How well do first-principles methods describe Ce2Fe2O3S2 (I4/mmm)?

### Lattice constant a
| source | value | notes |
|---|---|---|
| GGA-PBEsol | 3.892 Å | calculated |
| measured | 4.002 Å | powder X-ray diffraction |

### Lattice constant c
| source | value | notes |
|---|---|---|
| GGA-PBEsol | 16.21 Å | calculated |
| measured | 17.652 Å | powder X-ray diffraction |
| measured | 17.689 Å | powder X-ray diffraction |